| Crystal | Space group | Case | experiment | Functional | Remark | Computed smallest direct gap [eV] |
|---|---|---|---|---|---|---|
| perovskite ZnKF3 | Pm-3m | - | - | GW (G0W0 from PBE) | - | 8.903 |
| trigonal HfSSe | P3m1 | - | - | HSE06@PBE | - | 2.544 |
| orthorhombic CuAgS | Cmcm | -3.6% biaxial strain parallel to (010), zero out-of-plane strain | unstrained CuAgS (room-temperature orthorhombic (beta), Cmc21): band gap 0.9 eV (optical diffuse reflectance) | hybrid DFT (HSE06) | doubtful: the step to a band edge, which was taken from another method's bands, may not hold here | 0.798 |
| Cs4PdNiSb4 | C2/m | - | - | DFT-PBEsol | - | 0.578 |